DFT results

According to PBE, InGaAl₂O₆ (indium gallium aluminum oxide) (R3) (-1.6% (0001) biaxial strain) has an a-axis length of 5.002 Å, a cell parameter along the c axis of 13.72 Å, a calculated density of 5.604 g/cc, a mean nearest-neighbour (NN) spacing of 1.923 Å, a minimum first-shell distance around In of 2.079 Å and a distance from indium to the furthest atom in its first coordination sphere of 2.276 Å.
At the PBE level, PbCdSTe (P4/mmm) (at 1 GPa) shows an a-axis length of 4.382 Å, a cell parameter along the c axis of 5.842 Å, a calculated density of 7.095 g/cc, a mean nearest-neighbour (NN) spacing of 2.921 Å, a minimum first-shell distance around Cd of 2.921 Å and a distance from cadmium to the furthest atom in its first coordination sphere of 3.098 Å.
At the PBE level, Al₂NP (P3m1) shows an a-axis length of 3.485 Å, a cell parameter along the c axis of 5.798 Å, a calculated density of 2.694 g/cc and a mean nearest-neighbour (NN) spacing of 2.037 Å.
According to PBEsol, Sr₂BiNbO₆ (strontium bismuth niobium oxide) (I4/m) has an a-axis length of 5.845 Å, a cell parameter along the c axis of 8.553 Å, a calculated density of 6.515 g/cc, a mean nearest-neighbour (NN) spacing of 2.137 Å, a minimum first-shell distance around Sr of 2.590 Å and a distance from strontium to the furthest atom in its first coordination sphere of 2.590 Å.
At the r2SCAN level, beta-Y₂Si₂O₇ (C2/m) shows an a-axis length of 6.883 Å, a cell length b of 8.994 Å, a cell parameter along the c axis of 4.736 Å, a calculated density of 4.004 g/cc, a mean nearest-neighbour (NN) spacing of 1.741 Å and a conventional unit cell angle β of 101.8 degrees. Measurements on it find a = 6.9, b = 8.98, c = 4.72 Å (on the paper's own axes) and a density of 4.02 g/cm³ (β, theoretical (X-ray) density).
According to r2SCAN, Ge₇C (P3m1) has an a-axis length of 3.826 Å, a cell parameter along the c axis of 12.69 Å, a calculated density of 5.372 g/cc and a mean nearest-neighbour (NN) spacing of 2.282 Å.
According to PBEsol, Sc₂In₃AlN₆ (scandium indium aluminum nitride) (Amm2) (uniaxial [010] strain of -1.5%) has an a-axis length of 4.547 Å, a cell length b of 4.484 Å, a cell parameter along the c axis of 13.50 Å, a calculated density of 6.581 g/cc, a mean nearest-neighbour (NN) spacing of 2.170 Å and a minimum first-shell distance around In of 2.242 Å.
According to rev-vdW-DF2, ordered Ge₀.₅Sn₀.₅O (P4/nmm) (pressure: 8 GPa) has an a-axis length of 3.652 Å, a cell parameter along the c axis of 8.353 Å, a calculated density of 6.657 g/cc, a mean nearest-neighbour (NN) spacing of 2.107 Å, a minimum first-shell distance around O of 2.081 Å and a distance from oxygen to the furthest atom in its first coordination sphere of 2.183 Å.
According to rev-vdW-DF2, Pb₅C₃Ge₂ (P3m1) (pressure: 1.5 GPa) has an a-axis length of 3.686 Å, a cell parameter along the c axis of 19.36 Å, a calculated density of 8.874 g/cc, a mean nearest-neighbour (NN) spacing of 2.470 Å, a minimum first-shell distance around Pb of 2.273 Å and a distance from lead to the furthest atom in its first coordination sphere of 2.995 Å.
At the PBE+D3(BJ) level, ordered ZrBr₁.₅Cl₂.₅ (P1) (-2% (001) biaxial strain) shows an a-axis length of 6.183 Å, a cell length b of 6.362 Å, a cell parameter along the c axis of 7.759 Å, a calculated density of 3.439 g/cc, a mean nearest-neighbour (NN) spacing of 2.438 Å and a minimum first-shell distance around Zr of 2.327 Å.
According to LDA, ordered Ge₀.₂₅Si₀.₇₅O₂ (C2) (+1.6% (001) biaxial strain) has an a-axis length of 7.060 Å, a cell length b of 7.049 Å, a cell parameter along the c axis of 6.843 Å, a calculated density of 2.778 g/cc, a mean nearest-neighbour (NN) spacing of 1.623 Å and a minimum first-shell distance around Si of 1.609 Å.
According to PBEsol, ordered Si₀.₂₅Sn₀.₇₅Se₂ (Cmmm) (pressure: 1 GPa) has an a-axis length of 10.36 Å, a cell length b of 10.78 Å, a cell parameter along the c axis of 5.324 Å, a calculated density of 5.675 g/cc, a mean nearest-neighbour (NN) spacing of 2.709 Å and a ⟨dNN⟩ (Si site, 8-fold coordination) of 2.857 Å.